First-principles data

orthorhombic CsLaHfO4 [Pnma]; HSEsol; cell volume per atom: 16.1 Å3/atom
AcF3 [P63/mmc]; r²SCAN+rVV10; cell volume per atom: 15.0 Å3/atom
rhombohedral Na2Mn5As4 [R-3m]; r²SCAN; cell volume per atom: 20.2 Å3/atom
tetragonal Th3PaO8 [I4/mmm]; r²SCAN; cell volume per atom: 14.5 Å3/atom
tetragonal GdPt4Cd2 [I4/mmm]; r²SCAN; cell volume per atom: 18.5 Å3/atom
monoclinic CsNaHfTe3 [C2/c]; r²SCAN+rVV10; cell volume per atom: 38.2 Å3/atom
orthorhombic NaPrTiO4 [Pmc2_1]; r²SCAN; cell volume per atom: 12.7 Å3/atom
tetragonal CsZr2N3 [I4/mmm]; r²SCAN; cell volume per atom: 16.5 Å3/atom
rhombohedral Hf2F [R-3m]; r²SCAN+rVV10; cell volume per atom: 18.0 Å3/atom
rhombohedral Rb3Mo2Br9 [R3m]; r²SCAN; cell volume per atom: 32.5 Å3/atom [measured: Rb3Mo2Br9 (P63/mmc): volume 31.38 Å³/atom (diffraction)]
rhombohedral Ce2Rh3Si [R-3m]; r²SCAN; cell volume per atom: 17.5 Å3/atom
tetragonal ZrCdAl2 [P4/mmm]; r²SCAN; cell volume per atom: 18.3 Å3/atom
LaRh6Ge4 [P-6m2]; r²SCAN; cell volume per atom: 15.7 Å3/atom
hexagonal Sc7Sn [P-6m2]; GGA-PBE; cell volume per atom: 23.9 Å3/atom
tetragonal Cs2CrCl6 [I4/mmm]; r²SCAN+U; cell volume per atom: 30.2 Å3/atom
tetragonal RbKO [P4/nmm]; r²SCAN; cell volume per atom: 22.2 Å3/atom